## LiAlO2 (P63mc)
DFT-r2SCAN results
volume: 8.1 Å³/atom
lab value: LiAlO2 (P41212): volume 10.52 Å³/atom (diffraction)